{"formula": "Sc5Si3", "sg": "P6_3/mcm", "measured": "formation enthalpy -719.1 kJ/mol (solute-solvent drop calorimetry at 1473 K)", "xc": "r2SCAN meta-GGA", "E_f [eV/atom]": -0.81}
{"formula": "CdCsSe3Tb", "sg": "Cmcm", "xc": "BLYP", "E_f [eV/atom]": -1.42}
{"formula": "Zr5Ge3", "sg": "P63/mcm", "xc": "r2SCANh", "net magnetization [μB/atom]": 0.00}
{"formula": "TbB4", "sg": "P4/mbm", "xc": "vdW-DF-cx", "single-crystal elastic constant C33 [GPa]": 441, "single-crystal elastic constant C44 [GPa]": 116, "single-crystal elastic constant C66 [GPa]": 132}
{"formula": "beta′-AgMg", "measured": "formation enthalpy -37.6 kJ/mol (B2)", "xc": "DFT-LDA", "E_f [eV/atom]": -0.27}
{"formula": "1T-S2Zr", "sg": "P-3m1", "xc": "PBE0", "volume per atom [A^3/atom]": 25.8}
{"formula": "orthorhombic NiSi", "sg": "Pnma", "measured": "a = 5.186, b = 3.331 Å (orthorhombic Pnma, Pnma setting, powder XRD, on the paper's own axes)", "xc": "HSE06+D3", "a-axis length [Å]": 5.015, "unit-cell edge length b [Å]": 3.344, "c [Å]": 5.388}
{"formula": "Dy3Ga5O12 garnet", "measured": "static permittivity 12.36 (two-terminal capacitance at 1 MHz)", "xc": "r2SCAN+D3", "static dielectric constant": 12.3}
{"formula": "AgIO3", "sg": "Pca21", "measured": "band gap 3.4 eV (approximate value)", "xc": "HSEsol", "calculated minimum direct band gap [eV]": 3.96}
{"formula": "siderite (CFeO3)", "sg": "R-3c", "measured": "bulk modulus 117 GPa (calcite structure, powder, 300 K, high-pressure XRD)", "xc": "BLYP, under hydrostatic pressure", "bulk modulus B0 [GPa]": 92}
{"formula": "LiF", "sg": "Fm-3m", "measured": "longitudinal speed of sound 7.203 km/s (rock salt, 297 K, adiabatic, Hill average from single-crystal constants, resonance), transverse speed of sound 4.29 km/s (298 K), Debye temperature 736 K (calorimetric)", "xc": "revPBE+D3", "longitudinal wave velocity vl [km s⁻¹]": 7.39, "shear-wave speed [km s⁻¹]": 4.56, "TD [K]": 747}
{"formula": "Mn2O4Zn", "sg": "I4_1/amd", "xc": "PBEsol, harmonic, on the crystal relaxed again in that", "NAC-corrected ω_max at Γ [cm-1]": 673}